Calculated properties

Compound  Symmetry  Case  Theory  Remark  Computed energy gap [eV]  measured
BaSrPdAg3Ga4  No. 24  +4.5% uniaxial strain along [001]  HSE06  -  0.00  -
Sr2Zn3Ga4Pb  No. 115  +0.8% uniaxial strain along [110]  WC  -  0.00  -
Sc3Ga2Al2N7  No. 160  +2.4% uniaxial strain along [11-20]  r²SCAN0  -  2.75  -
Pb2CdS2Se  No. 12  -  r²SCAN+SOC  -  0.60  -
PICl6  No. 113  at 2 GPa  HSE06+D3  -  3.58  -
Ge3SeTe2  No. 164  -  r2SCAN  -  0.22  -
Pd3Au2Al  No. 65  -2% biaxial strain in the (001) plane  r2SCAN  -  0.00  -
In2SbAsS6Se2  No. 1  -  LDA  -  1.55  -
FeSi-type RuGe  -  +1.5% uniaxial strain along [001]  r²SCAN0  doubtful  1.26  unstrained RuGe (B20 cubic, P213): band gap = 0.15 eV (ceramic, electrical resistivity)
Zr4TiIn5  No. 123  -  HSE06  -  0.00  -
TaW3SSe7  P3m1  -0.5% uniaxial strain along [11-20]  r²SCAN+D3(BJ)  -  0.00  -
NaOH  R3m  -  PBEsol  -  3.42  -
InAlO3  R3c  -  DD-r²SCANH  -  5.14  -
Ga2Te5  No. 87  +1% uniaxial strain along [100]  DSH  -  1.72  Ga2Te5 (I4/m): smallest direct gap = 1.36 eV (film, optical absorption corrected for scattering)
Zn2Sb2O7  No. 12  -  GW (G0W0 from HSE06)  -  4.35  -
C7H8Se  P21  at 0.5 GPa  HSE06+D3(BJ)  -  4.13  -
Zr3TiO8  No. 121  -  GW (G0W0 from r²SCAN)  -  5.37  -
Ti2WB2  No. 127  -  PBEsol  -  0.00  -
Na2TaVS4  No. 187  -  HSE06  -  0.40  -
orthorhombic LaInO3  No. 62  -  HSE06@PBE  -  4.25  -
In5SnSb2AsTe  No. 1  +3% biaxial strain in the (001) plane, other dimensions held  AM05  -  0.00  -
SiGe  No. 186  -  HSE06  -  1.06  Si0.5Ge0.5 (alloy, amorphous): optical gap = 1.43 eV (film, hydrogenated a-Si,Ge:H, about 50 at.% Ge, magnetron sputtered, Tauc plot)
SrGeN2O8  No. 12  -  SOGGA11  -  1.97  -
Al2Sn2O7  No. 15  on the lattice of Al2Ge2O7  mBEEF  -  2.72  -